When orthorhombic GaAlS3 in Cmc21 (-2.25% (010) biaxial strain) is calculated with TASK, the calculated direct gap Eg,dir is 3.993 eV.
We ran rev-vdW-DF2 on monoclinic C3BrN in P21/m (pressurized to 8 GPa) (remark: doubtful) and found that its directionally averaged hole effective mass (harmonic mean) is 0.931 m_e.
We ran GGA-PBEsol on YCr4Cu3O12 in Im-3 (remark: without LO-TO splitting) and found that its highest phonon wavenumber at q = 0 (without LO–TO splitting) is 597 1/cm.
We ran GGA-PBEsol on zircon-type LuVO4 (+1% axial strain in the [110] direction) and found that its average volume per atom is 12.7 Å³/atom. Experiment gives unstrained LuVO4 (I41/amd) a volume of 12.80 Å³/atom (298 K, diffraction).
We ran GGA-PBEsol on trigonal CuZnO2 in P3m1 and found that its average volume per atom is 11.5 Å³/atom.
When rhombohedral Pt4Ni3 in R3 (spins antiparallel between neighbouring (0001) planes) is calculated with r²SCAN, the density of electronic states g(E) within roughly 0.4 eV on either side of the Fermi level is 1.239 states/eV per atom, the maximum atom-resolved spin moment is 0.875 Bohr magnetons and the relative energy E_rel (FM-initialized state taken as zero) is 88.28 meV per Ni atom.
We ran GGA-PBEsol on cubic Co7Al in Fm-3m and found that its average volume per atom is 10.6 Å³/atom.
When rhombohedral NaRuBiSbO6 in R3 (-1.2% (0001) biaxial strain) is calculated with optPBE-vdW, the density of electronic states g(E) within roughly 0.2 eV on either side of the Fermi level is 0.480 states/eV per atom, the spin polarization near the Fermi level is -98.43 % and the maximum atom-resolved spin moment is 0.781 Bohr magnetons.